Simulation summary

InAlO3 (R3m) was studied in DFT (PBE) (remark: doubtful), where its directional harmonic mean hole mass ⟨1/m_h*⟩⁻¹ equals 1.545 m_0.

Within DFT (PBE), KAuO2 (Cmcm) (ε_[001] = -2%, uniaxial) is found to have a mean atomic volume of 20.4 Å3/atom. In the lab, unstrained KAuO2 (Pmmm) shows a volume of 15.75 Å³/atom (diffraction).

A sheet of GeSe was studied in DFT (PBEsol) (remark: without LO-TO splitting), where its ω_max(Γ) equals 237 1/cm.

HgSO4 (F-43m) was studied in DFT (PBE), where its electron effective mass m* equals 0.44 m_0.

Hf4ZrC5 (R-3m) (+1% biaxial strain in the (0001) plane) was studied in PET-OMat-S (machine-learned potential), where its mean atomic volume equals 12.8 Å3/atom.

Ba2Zr2N3F3 (P-4m2) was studied in DFT (PBEsol), where its electron effective mass m* equals 0.50 m_0.

YPt2SnP (P4/nmm) was studied in PET-MAD-S 1.6 (machine-learned potential), where its mean atomic volume equals 19.6 Å3/atom.

Within DFT-LDA, NaCl-type SnTe is found to have a VRH shear modulus G of 33.71 GPa, a Young's modulus E in the Hill approximation of 82.30 GPa, a c11 of 142.9 GPa, a c12 of 2.21 GPa, a c44 of 19.58 GPa and a Voigt-Reuss-Hill Poisson ratio ν_VRH of 0.221. Experimentally, SnTe (Fm-3m) has a shear modulus of 20.8 GPa (isotropic average of measured elastic constants), a Young's modulus of 51.2 GPa (ultrasonic pulse echo), a C11 of 109.3 GPa (298 K), a C12 of 2.1 GPa (298 K), a C44 of 11.72 GPa (298 K) and a Poisson's ratio of 0.3 (ultrasonic pulse echo).

Zn8S5Se3 (P3m1) (-1% uniaxial strain along [1-100]) was studied in DFT (r2SCAN), where its mean strain normal to the load axis equals 0.292 %.

Within SevenNet-0 (machine-learned potential), WCoGe (P-62m) (remark: without LO-TO splitting) is found to have an ω_max(Γ) of 268 1/cm.

ThRu2Ge2 (I4/mmm) (ε_[110] = +1.6%, uniaxial) was studied in r2SCAN+rVV10, where its average DOS within approximately ±0.2 eV of the Fermi level equals 0.427 states/eV per atom.

VHfTaC3 (P-3m1) was studied in rSCAN (remark: doubtful: it includes the strain energy of another functional's geometry), where its ΔE_f equals -0.81 eV per atom.